B3LYP run on rubidium-intercalated graphite (RbC8) finished: ΔHf = -0.02 eV atom⁻¹ [lab value: formation enthalpy = -47.8 kJ/mol]
SCAN run on orthorhombic Cd1 Cs2 Ge3 Se8 (P2_12_12_1, orthorhombic) finished: volume = 32.5 Å3/atom [lab value: volume = 31.10 Å³/atom (293 K, diffraction)]
revTPSS run on alpha-ThSi2-type LaSi2 (I41/amd) finished: volume = 21.2 Å3/atom
PET-OMat (a learned potential that was trained on PBE), at its own relaxed structure and not DFT's run on Ni3S2 (R32) finished: ΔHf = -0.35 eV atom⁻¹ [lab value: formation enthalpy = -202.9 kJ/mol (298 K)]
B3LYP run on W5B21 (P63/m) finished: incompressibility = 284 GPa
PET-OMat (a learned potential that was trained on PBE), at its own relaxed structure and not DFT's run on Fe2VSn (Fm-3m) finished: ΔHf = -0.01 eV atom⁻¹
rev-vdW-DF2 run on orthorhombic Cl1 O3 Pb1 V1 (Pnma, orthorhombic) finished: volume = 15.9 Å3/atom
r2SCAN-L run on monoclinic Ge1 K4 P4 S12 (C2/c, monoclinic) finished: volume = 26.3 Å3/atom [lab value: volume = 25.91 Å³/atom (293 K, diffraction)]
vdW-DF3-opt2 run on cubic Cr3 Si1 (Pm-3n, cubic) finished: spin magnetic moment of Cr = 0.00 Bohr magnetons
DFT-PBEsol run on Mn3Al2Si3O12 (Ia-3d) finished: isotropic shear modulus = 83.3 GPa, isotropic Young's modulus = 215 GPa, aggregate Poisson's ratio = 0.288, c11 = 286 GPa, c12 = 110 GPa, c13 = 110 GPa [lab value: shear modulus = 96.3 GPa (Brillouin scattering), Poisson's ratio = 0.274 (garnet, 298 K, Hill average from single-crystal constants, resonance), C11 = 309.5 GPa (spessartite, garnet, single crystal, 298 K, 95 mol% spessartite), C12 = 113.5 GPa (spessartite, garnet, single crystal, 298 K, 95 mol% spessartite)]
G₀W₀@r2SCAN, plus r2SCAN's shift by spin-orbit coupling run on tetragonal Na1 O10 Te4 Y1 (P4_2/nbc, tetragonal), structure from r2SCAN relaxation finished: calculated minimum direct band gap = 5.30 eV
revPBE run on double perovskite Ca2AlNbO6 finished: volume = 11.6 Å3/atom
DFT-HSE06 run on NbI5 (P-1) finished: volume = 46.7 Å3/atom [lab value: volume = 37.95 Å³/atom (diffraction)]
HSE06, corrected for spin-orbit coupling run on Ca3WO6 (P21/c) finished: ΔHf = -2.84 eV atom⁻¹ [lab value: formation enthalpy = -2933 kJ/mol (298 K)]
HSE06+D3 run on orthorhombic Ba2 In2 Se5 (Pbca, orthorhombic) finished: ΔHf = -1.50 eV atom⁻¹
r2SCAN0 run on wurtzite CdSe (P63mc) finished: calculated minimum direct band gap = 2.47 eV [lab value: band gap = 1.75 eV (298 K)]
r2SCAN+U+rVV10 run on monoclinic CrCl3 finished: spin magnetic moment of Cr = 2.74 Bohr magnetons [lab value: CrCl3 (R-3): ordered moment = 2.86 μB (for Cr, at 5.5 K, by neutron diffraction, on a single crystal)]
G₀W₀@PBE run on hexagonal B1 Bi3 O9 Te1 (P6_3, hexagonal), structure from r2SCAN relaxation finished: calculated band gap Eg = 4.27 eV
SCAN run on tetragonal Cs2 Hg6 S7 (P4_2nm, tetragonal) finished: unit-cell parameter a = 14.083 Å, c = 4.194 Å [lab value: a = 14.063, c = 4.189 Å (tetragonal, 215 K)]
SCAN run on cubic B1 Li2 Pd3 (P4_332, cubic) finished: ΔHf = -0.48 eV atom⁻¹
r2SCAN+rVV10 run on NaBH4 (P42/nmc) finished: volume = 8.7 Å3/atom
revPBE+D3 run on C15 HoPt2 finished: ΔHf = -1.06 eV atom⁻¹
HSE06+D3 run on cubic I1 Na1 (Fm-3m, cubic) finished: calculated band gap Eg = 4.95 eV [lab value: optical gap = 5.6 eV (lowest absorption peak)]
HSEsol run on monoclinic TlGaSe2 (C2/c, monoclinic) finished: ΔHf = -0.65 eV atom⁻¹